Compound  Symmetry  Case  Functional  Remark  Electronic band gap from the PBE functional revised for solids (PBEsol) [eV]  lab value
Tb3ScS6  R3  compare: structure  PBEsol  4f levels left out  2.06  -
CsNi₃Sn₅  P6/mmm  compare: unasked  PBEsol  -  0.00  -
CuBS2  I-42d  compare: elements  PBEsol  -  1.61  optical gap = 3.61 eV (at an unstated temperature, by diffuse reflectance, on a powder)